HfZrO4 (hafnium zirconate) [P2_1] by PBEsol -> volume 11.1 Å³ per atom
SnSSe [C2/m] by HSE06@PBE -> calculated direct gap Eg,dir 1.760 eV
cubic perovskite BaRuO3 [Pm-3m], -1% uniaxial strain along [111] by PBEsol (remark: doubtful) -> net magnetization 0.22 μB per atom [experiment: unstrained BaRuO3 (3C cubic perovskite, Pm-3m): saturation moment per atom = 0.16 μB]
In3AlN4 [P3m1] by SevenNet-0 (machine-learned potential) -> volume 14.7 Å³ per atom